DFT results

rhombohedral Ti₄NbN₅ in No. 166, constrained to the Hf₄NbN₅ lattice
functional: PBEsol
density of states within about 0.2 eV of the Fermi level: 0.501 states/eV per atom

Rb3NbO8 in I-42m, on the lattice of K3NbO8
functional: PBEsol
calculated band gap: 2.91 eV

trigonal Mg₂Cd₂Se₃Te in No. 156
functional: PBE
lowest optical phonon at the zone centre (negative if imaginary): 29.40 cm⁻¹

orthorhombic Pb₂TeSe in No. 26
functional: HSE06
calculated band gap: 0.80 eV
measured: PbSe0.5Te0.5 (alloy, Fm-3m): band gap 0.3 eV (300 K, optical gap)